Simulation summary

Formula, Space group, System, Theory, Remark, Result, experimental value
Mg4Pt2AlSi, "P-6m2, hexagonal", (0001) face, r2SCAN+rVV10, -, specific surface energy 1.05 J m-2, -
HgCd4Te5, "R3m, rhombohedral", Ag interstitial, r2SCAN+rVV10, may include the filling of a band, single-atom silver binding energy in the host -1.30 eV, -
Ca3PtSb2, "Pnma, orthorhombic", -, HSE06, -, theoretical direct band gap 0.38 eV; theoretical band gap in the presence of spin-orbit coupling 0.35 eV, -
CaGe4O9, "C2, monoclinic", -, HSE06 with spin-orbit coupling, -, theoretical VBM–CBM gap 5.17 eV, -
LiAsF6, R-3, -, "r2SCAN+rVV10, averaged at 300 K", -, average hole effective mass 22.28 mₑ, -
BaMg2Sb2, "P-3m1, trigonal", -, r2SCAN+rVV10, -, shear modulus μ 28 GPa; Young's modulus E 68 GPa, -
MnVO4, Cmcm, -, HSE06, -, theoretical VBM–CBM gap 1.65 eV, -
Pr4SbTe3, "I4/mmm, tetragonal", -, r2SCAN+rVV10, 88% if the elements aren't told apart, Wulff area fraction of the main facet family 59 %, -
AgMnP2S6, "C2, monoclinic", -, r2SCAN+rVV10, -, mass density 3.36 g cm⁻³; ΔE vs. competing phases 9 meV/atom; cohesion energy 3.66 eV/atom, -
matlockite-type SrClF, -, -, r2SCAN, -, cell volume per atom 19.8 Å³ per atom, volume = 19.74 Å³/atom (diffraction)
Sc3IrAl3Si2, "P-62m, hexagonal", -, r2SCAN, -, heat of formation -0.93 eV/atom, -
LaPdZn, "Pnma, orthorhombic", -, r2SCAN, -, mass density 7.99 g cm⁻³; ΔE vs. competing phases -28 meV/atom; cohesion energy 3.89 eV/atom; D(E_F) 0.75 per eV per atom, -